DFT results

Formula & Space group & Case & experiment & Functional & Result \\
\hline
NiCo2Zr2 & Immm & - & - & PBEsol & lowest ω_opt(Γ) (< 0 if imaginary) 108.5 cm^-1 \\
GaB2Sb3 & P3m1 & - & - & MACE-MPA-0 (machine-learned potential) & volume per atom 22 Å³/atom \\
Sb4O2S2TeSe & Cm & uniaxially strained by +1% along [010] & - & DD-RSH-CAM & theoretical smallest valence-to-conduction band gap at the same k-point 1.356 eV \\
cobalt triantimonide skutterudite & - & - & volume 23.69 Å³/atom (diffraction) & r²SCAN & volume per atom 23 Å³/atom \\
zirconium orthogermanate & I41md & - & - & HSE06 & theoretical smallest valence-to-conduction band gap at the same k-point 3.856 eV \\
ZrKCs2OH5 & I4mm & uniaxially strained by +0.5% along [100] & - & r²SCAN & elastic strain energy 0.049 meV per atom; uniaxial stress σ (positive in tension) 0.150 GPa \\
RuLa & Pm-3m & - & - & rev-vdW-DF2 & K_0 100 GPa \\
BiLu2SbO6 & R3 & - & - & HSE06 & theoretical smallest valence-to-conduction band gap at the same k-point 4.556 eV \\